According to DFT (r2SCAN), Mg2UTeO8 (Cmmm) has a volume of 12 Å³ per atom.
According to DFT (r2SCAN), monoclinic NiTi₂Ge₂ (#12) has a volume of 15 Å³ per atom.
According to r²SCAN+rVV10, triclinic GaY₅S₉ (#2) has a volume of 25 Å³ per atom.
According to DFT (r2SCAN), tetragonal RuLaGe (#139) has a volume of 22 Å³ per atom.
At the r²SCAN+rVV10 level, orthorhombic TaNa₅S₄Br₂ (#38) shows a volume of 26 Å³ per atom.
At the r²SCAN+rVV10 level, monoclinic EuKPS₄ (#11) shows a volume of 25 Å³ per atom. In the lab, EuKPS4 (Pnma) shows a volume of 25.82 Å³/atom (168 K, diffraction).
According to DFT (r2SCAN), orthorhombic GaSc₂Ge₂ (#71) has a volume of 19 Å³ per atom.
At the r²SCAN+U level, monoclinic Mn₄Sr₇O₁₅ (#14) shows a volume of 13 Å³ per atom.
At the r²SCAN+rVV10 level, triclinic C₁₂H₂₈N₁₂O₂ (#2) shows a volume of 8 Å³ per atom. In experiments on it, the volume is 8.55 Å³/atom (173 K, diffraction).
According to DFT (r2SCAN), monoclinic Au₂La₅ (#15) has a volume of 33 Å³ per atom.
At the DFT (r2SCAN) level, rhombohedral Pt₃Li₂Sb₂ (#160) shows a volume of 17 Å³ per atom.
According to DFT (r2SCAN), rhombohedral CoTl₃Na₃O₈ (#166) has a volume of 13 Å³ per atom.
According to DFT (r2SCAN), ScFeCo (Imma) has a volume of 14 Å³ per atom.
At the r²SCAN+rVV10 level, triclinic CuBi₂F₁₂ (#2) shows a volume of 13 Å³ per atom.
At the r²SCAN+rVV10 level, monoclinic ZnCdKCl₅ (#15) shows a volume of 26 Å³ per atom.
At the DFT (r2SCAN) level, Bi6MgO4(PO4)4 (P-1) shows a volume of 13 Å³ per atom.
According to DFT (r2SCAN), orthorhombic Zn₂Pd₈Si (#71) has a volume of 15 Å³ per atom.
At the r²SCAN+rVV10 level, AgIO3 (Pbca) shows a volume of 15 Å³ per atom. When AgIO3 (Pca21) is measured, the volume is 15.94 Å³/atom (diffraction).
According to DFT (r2SCAN), tetragonal TaTi₂Sc (#123) has a volume of 19 Å³ per atom.
According to r²SCAN+rVV10, rhombohedral Sr₄N₂Br (#166) has a volume of 27 Å³ per atom.
At the DFT (r2SCAN) level, Y3AgAu2Zn2In (Amm2) shows a volume of 21 Å³ per atom.
At the DFT (r2SCAN) level, IrAsTe (P21/c) shows a volume of 21 Å³ per atom.
According to r²SCAN+rVV10, CuPdCl6 (C2/m) has a volume of 21 Å³ per atom.
According to DFT (r2SCAN), monoclinic Al₃Cr₄W₂C₃ (#15) has a volume of 12 Å³ per atom.
At the DFT (r2SCAN) level, cubic AuFe₄Ti (#216) shows a volume of 13 Å³ per atom.
According to DFT (r2SCAN), tetragonal Zn₃Au₄AgCa₂ (#115) has a volume of 20 Å³ per atom.
According to DFT (r2SCAN), tetragonal Rh₂HfCa (#123) has a volume of 19 Å³ per atom.
According to DFT (r2SCAN), orthorhombic Ir₂Rh₃Ba₂B₄ (#69) has a volume of 15 Å³ per atom.
At the r²SCAN+U level, trigonal NpCaCsCl₆ (#163) shows a volume of 38 Å³ per atom.
At the DFT (r2SCAN) level, CeAuO (P4/nmm) shows a volume of 19 Å³ per atom.
According to r²SCAN+U, cubic Mn₄ZnCu₃O₁₂ (#204) has a volume of 9 Å³ per atom.
At the DFT (r2SCAN) level, trigonal CoPaP (#164) shows a volume of 16 Å³ per atom.